Within r2SCAN+U, MnVF₅ [#15] is found to have a highest mode slope of 8.4 cm-1/GPa, a highest mode Gruneisen parameter of 1.21 and a bulk modulus of 87 GPa. Within HSE06 + SOC, p-type transport in LiBaAlF₆ [#14] (remark: The holes are so heavy that they may hop rather than move in bands, which the calculation assumes) is found to have a Seebeck coefficient at 900 K (doping 1e+18 per cm³) of 933 μV/K, a Seebeck coefficient at 900 K (doping 1e+19 per cm³) of 735 μV/K, a Seebeck coefficient at 900 K (doping 1e+20 per cm³) of 537 μV/K and a Seebeck coefficient at 900 K (doping 1e+21 per cm³) of 339 μV/K. GeSbF5 [P1] was studied in r2SCAN+rVV10, where its mean phonon frequency (Ge) equals 171 cm-1, its mean phonon frequency (Sb) equals 149 cm-1 and its mean phonon frequency (F) equals 258 cm-1. Within r2SCAN+rVV10, Ba₂LaInTe₅ [#36] is found to have a theoretical band gap of 1.0 eV. Within r2SCAN+rVV10 and r2SCAN, Cd₄TeSe₂S [#121] is found to have an electron Frohlich coupling of 0.380, an electron polaron binding of 10 meV, an electron polaron mass of 0.11 m_e, a hole Frohlich coupling of 0.846, a hole polaron binding of 23 meV and a mean longitudinal polar phonon of 27 meV. Within r2SCAN, dysprosium arsenate (DyAsO₄) [#141] (at T = 600 K) is found to have a lattice thermal conductivity (a) of 5.0 W/(m K), a lattice thermal conductivity (b) of 5.0 W/(m K) and a lattice thermal conductivity (c) of 6.3 W/(m K). LiLa₄CuO₈ [#65] was studied in r2SCAN (remark: without LO-TO splitting), where its highest zone-center phonon equals 701 cm-1. Experimentally, La2Li0.5Cu0.5O4 (alloy, I4/mmm) has a highest zone-centre phonon of 710 cm⁻¹ (infrared transmission of powder in KBr). Within r2SCAN, Zr3O3N2 [Cm] is found to have a mean phonon frequency (Zr) of 225 cm-1, a mean phonon frequency (O) of 415 cm-1 and a mean phonon frequency (N) of 531 cm-1.